Computed values

sodium barium gold oxide (NaBa3AuO6) [R-3c, no. 167] | r²SCAN | formation energy from the elements -2.01 eV atom⁻¹
Zn2SiSe4 [I-42m, no. 121] | r²SCAN | formation energy from the elements -0.70 eV atom⁻¹
CoGeF6 [R-3] | r2SCAN+U | formation energy from the elements -2.58 eV atom⁻¹
Mn3PS8 [R-3m, no. 166] | r2SCAN+rVV10 | formation energy from the elements -0.65 eV atom⁻¹
tetracalcium trialuminate sulfate (Ca4Al6O12(SO4)) [I-4, no. 82] | r²SCAN | formation energy from the elements -3.10 eV atom⁻¹ [experimental value: Ca4Al6O12(SO4) (mainly orthorhombic ye'elimite with minor cubic polymorph, Pcc2): formation enthalpy = -8524 kJ/mol (powder, 298.15 K)]
LiGaBr3 [P21/m] | r2SCAN+rVV10 | formation energy from the elements -1.23 eV atom⁻¹
Pr4O4Se3 [Amm2] | r²SCAN | formation energy from the elements -2.99 eV atom⁻¹
lithium iridium fluoride (LiIrF6) [R-3, no. 148] | r²SCAN | formation energy from the elements -2.09 eV atom⁻¹
CrSbO5 [C2/c] | r2SCAN+U | formation energy from the elements -1.59 eV atom⁻¹
WO3N2H4 [P3221] | r2SCAN+U+rVV10 | formation energy from the elements -1.00 eV atom⁻¹
praseodymium pentaphosphide (PrP5) [P2_1/m, no. 11] | r²SCAN | formation energy from the elements -0.66 eV atom⁻¹
MgS2O6F2 [P-3] | r2SCAN+rVV10 | formation energy from the elements -2.01 eV atom⁻¹
baria (BaO) [P6_3/mmc, no. 194] | r2SCAN+rVV10 | formation energy from the elements -2.76 eV atom⁻¹ [experimental value: BaO (Fm-3m): formation enthalpy = -558.2 kJ/mol (298 K)]
ordered Cd0.5Zn0.5Se [R3m, no. 160] | r2SCAN+rVV10 | formation energy from the elements -0.75 eV atom⁻¹
dirubidium chromate (Rb2CrO4) [Pnma, no. 62] | r²SCAN | formation energy from the elements -2.15 eV atom⁻¹ [experimental value: formation enthalpy = -338 kcal/mol (298 K)]
Ca2CuO2Br2 [I4/mmm, no. 139] | r2SCAN+rVV10 | formation energy from the elements -2.20 eV atom⁻¹